Crystal, Space group, System, Method, Remark, Result, observed
C7H7Cl2CuN7, P-1, -, rVV10, -, V/N 11.8 Å^3/atom, "volume 12.40 Å³/atom (173 K, diffraction)"
AgCd, Pm-3m, -, SCAN, -, V/N 18.5 Å^3/atom, volume 18.46 Å³/atom (diffraction)
FeNiF6, R-3, -, r2SCAN meta-GGA, -, V/N 11.6 Å^3/atom, -
Ir5Co2SiGe3, P3m1, -, DFT (PBEsol), -, V/N 14.2 Å^3/atom, -
In3Ag2Co2Sb3, P3m1, [1-100] axis strained uniaxially by -1.2%, r2SCAN meta-GGA, -, mean ε_trans 0.494 %, -
InGa6As6Sb, R3m, at a pressure of 8 GPa, DFT (PBEsol), -, V/N 22.0 Å^3/atom, -
Pt3Ag5, P4/mmm, -, DFT (PBEsol), -, compression modulus 165 GPa, -
tetragonal CaTiO3, I4/mcm, -, MACE-MPA-0 (machine-learned potential), -, softest optical mode frequency at q = 0 (negative if unstable) -115.9 1/cm, -
C5H10N2O7P2, P-1, at a pressure of 6 GPa, PET-MAD-S 1.6+D3(BJ) (machine-learned potential), -, V/N 7.6 Å^3/atom, "C5H10N2O7P2 (P-1) at ambient pressure: volume 9.14 Å³/atom (298 K, diffraction)"
La3CuSnSe7, P63, -, DFT (PBEsol), -, CBM effective mass 0.64 m₀, -
Ir3Co4, Immm, at a pressure of 6 GPa, BEEF-vdW, doubtful, V/N 12.2 Å^3/atom, -
pyrochlore Lu2V2O7, Fd-3m, at 6 GPa, SevenNet-0 (machine-learned potential), -, V/N 11.0 Å^3/atom, -